CaFe2I8 [C2/m] was studied in hybrid DFT (HSE06), where its computed energy band gap equals 2.35 eV.
ordered Ag4ZrSe3.875S0.125 [Cm] was studied in HSEsol, where its computed energy band gap equals 1.84 eV.
When CsYHgSe3 (Cmcm) is measured, the band gap is 2.54 eV (orthorhombic, single crystal, (001) face, measured on (001) crystal face). the cesium yttrium mercury selenide CsYHgSe3 [Cmcm] (start: r²SCAN) was studied in GW (G0W0 from r2SCAN), where its computed energy band gap equals 2.83 eV.
KP3O8 [P-3] was studied in hybrid DFT (HSE06), where its computed energy band gap equals 7.28 eV.
Within HSEsol, Mg16Cd7SnTe8Se16 [Pm] is found to have a computed energy band gap of 1.61 eV.
In experiments on Ca2MgSi2O7 (P-421m), the optical gap is 7.0 eV (roughly, between 10 K and room temperature, from the excitation spectra of Eu²⁺). Within hybrid DFT (HSE06), melilite-type dicalcium magnesium disilicate is found to have a computed energy band gap of 6.28 eV.
In the lab, AgAlO2 (Pna21) shows a band gap of 2.83 eV. β-silver aluminum oxide was studied in r2SCAN+rVV10, where its computed energy band gap equals 1.24 eV.
Ca7Ce8CrRe8H48 [F-43m] was studied in DFT (r2SCAN), where its computed energy band gap equals 0.00 eV.
Within hybrid DFT (HSE06), GeAs2Te4 [R3m] is found to have a computed energy band gap of 0.00 eV.
When MgSiN2 (Pna21) is measured, the band gap is 5.6 eV (X-ray emission and absorption). β-NaFeO2-type magnesium silicon nitride was studied in an optimally tuned hybrid, where its computed energy band gap equals 6.42 eV.
Within optB86b-vdW, HfGe7F32 [I-43m] (NSP calculation) is found to have a computed energy band gap of 5.23 eV.
Experimentally, ZnSe0.5Te0.5 (alloy, F-43m) has a band gap of 2.12 eV. Zn2TeSe [R3m] was studied in G0W0 with spin-orbit coupling, where its computed energy band gap equals 1.63 eV.
Within hybrid DFT (HSE06), the thorium rhodium antimonide ThRhSb [F-43m] is found to have a computed energy band gap of 1.18 eV.
Within hybrid DFT (HSE06), Li5AlSi2O8 [C2] is found to have a computed energy band gap of 6.64 eV.
Ca2Zr2O5Cl2 [I4/mmm] was studied in hybrid DFT (HSE06), where its computed energy band gap equals 5.59 eV.
the indium aluminum telluride InAlTe3 [Cc] was studied in hybrid DFT (HSE06), where its computed energy band gap equals 1.60 eV.
Within hybrid DFT (HSE06), Ag2MgGeTe4 [I-4] is found to have a computed energy band gap of 1.12 eV.
Within HSE06+D3, Ag2HgGeTe2Se2 [C2] is found to have a computed energy band gap of 0.65 eV.
In the lab, Ba3In2O6 (I4/mmm) shows a band gap of 2.8 eV (tetragonal, powder). the barium indium oxide Ba3In2O6 [I4/mmm] was studied in evGW0, where its computed energy band gap equals 2.65 eV.
Within DFT (r2SCAN), the Mg-Cr-Ga compound Mg2CrGa3 [Cmcm] is found to have a computed energy band gap of 0.00 eV.
Within DFT (PBEsol), the Mo-Fe-Ni compound Mo16FeNi31 [Fmm2] is found to have a computed energy band gap of 0.00 eV.
farringtonite-type cobalt(II) phosphate was studied in hybrid DFT (HSE06), where its computed energy band gap equals 4.74 eV.
BaGeTeO6 [P-6c2] was studied in hybrid DFT (HSE06), where its computed energy band gap equals 4.99 eV.
SbS2 [C2/m] was studied in hybrid DFT (HSE06), where its computed energy band gap equals 1.72 eV.
Within DD-r2SCANH with spin-orbit coupling, NaCuTe [P4/nmm] is found to have a computed energy band gap of 1.87 eV.
Within hybrid DFT (HSE06), In32AsP31 [P-43m] is found to have a computed energy band gap of 1.39 eV.
InAlSb2 [P-4m2] was studied in hybrid DFT (HSE06), where its computed energy band gap equals 1.17 eV.
the praseodymium cobalt boride PrCoB [P4/nmm] was studied in r2SCAN+rVV10 (remark: 4f levels left out), where its computed energy band gap equals 0.00 eV.
Within hybrid DFT (HSE06), the lanthanum bismuth telluride La2BiTe [I4_1/amd] is found to have a computed energy band gap of 0.00 eV.
In experiments on KSmGeSe4 (P21), the band gap is 2.2 eV. KSmGeSe4 [P2_1] was studied in hybrid DFT (HSE06) (remark: 4f levels left out), where its computed energy band gap equals 2.54 eV.
Within hybrid DFT (HSE06), VSiO3 [C2/c] is found to have a computed energy band gap of 3.44 eV.
Within r2SCAN+rVV10, SnSb2Te4 [R3m] is found to have a computed energy band gap of 0.00 eV.